Q: What does DD-RSH-CAM with spin-orbit coupling give for SbBO4 (I41/amd, no. 141)?
A: The calculated band gap is 4.80 eV.

Task: estimate the r2SCANh result for AcPSe3 (P21/m).
Answer: calculated band gap 2.01 eV

Q: What does DFT-r2SCAN give for Ti2O3 (Immm)?
A: The calculated band gap is 0.00 eV.
Measurements on Ti2O3 (phase not stated) find a band gap of 0.2 eV (semiconducting phase below 390 K).

Task: estimate the DFT-HSE06 result for strontium orthoplumbate (Pbam, no. 55).
Answer: calculated band gap 2.62 eV
When Sr2PbO4 (Pbam) is measured, the band gap is 1.75 eV (orthorhombic Pbam, powder, 300 K, UV-Vis diffuse reflectance).

Q: What does DFT-HSE06 give for TlBiO2 (Pm)?
A: The calculated band gap is 1.73 eV.

Q: What does DD-r2SCANH with spin-orbit coupling give for InSi2P (Pmn21, no. 31)?
A: The calculated band gap is 1.39 eV.

Task: estimate the HSE06+D3 result for chalcopyrite cadmium tin arsenide (I-42d, no. 122).
Answer: calculated band gap 0.43 eV
Experimentally, CdSnAs2 (I-42d) has a band gap of 0.26 eV (chalcopyrite, 298 K).

Q: What does DFT-HSE06 give for LiTlS (R-3m)?
A: The calculated band gap is 1.34 eV.